Calculated properties

MS2 run on monoclinic AgPS3 (space group C2/m, No. 12) finished: calculated widest gap near the Fermi level = 1.623 eV, calculated gap between filled and empty levels = 1.623 eV
BLYP run on Ga2Al3As5 (space group Cm), Si substituting for Ga (site 2 of 2), 1 in 6 finished: calculated widest gap near the Fermi level = 0.664 eV, calculated gap between filled and empty levels = 0.000 eV
HSE06@PBE run on monoclinic Ga3AlO6 (space group Cm, No. 8), neutral missing O atom (v_O) (site 1 of 6), calculated in a cell of 30 atoms finished: calculated widest gap near the Fermi level = 3.808 eV, calculated gap between filled and empty levels = 3.808 eV [measured: Al0.5Ga1.5O3 (alloy, monoclinic beta, C2/m): band gap = 5.15 eV (film, XPS energy loss onset)]
HSE06@PBE run on trigonal HfZrSn2S8 (space group P3m1, No. 156) finished: calculated widest gap near the Fermi level = 1.873 eV, calculated gap between filled and empty levels = 1.873 eV
PW91 run on α-LiSiNO, neutral Li-on-Si antisite defect (Li_Si), calculated in a cell of 32 atoms finished: calculated widest gap near the Fermi level = 5.225 eV, calculated gap between filled and empty levels = 0.000 eV
LDA run on monoclinic GaAlB4N6 (space group Cm, No. 8), neutral missing N atom (v_N) (site 6 of 6), calculated in a cell of 36 atoms finished: calculated widest gap near the Fermi level = 1.875 eV, calculated gap between filled and empty levels = 0.000 eV
HSE06@PBE run on reidite (ZrSiO4) finished: calculated widest gap near the Fermi level = 6.300 eV, calculated gap between filled and empty levels = 6.300 eV [measured: ZrSiO4 (body-centred tetragonal, I41/amd): band gap = 6.5 eV (approximate experimental value)]
PBE run on pyrochlore Pb2Ta2O7, N substituting for O (N_O) (4-fold site), 1 of 28 replaced finished: calculated widest gap near the Fermi level = 0.809 eV, calculated gap between filled and empty levels = 0.000 eV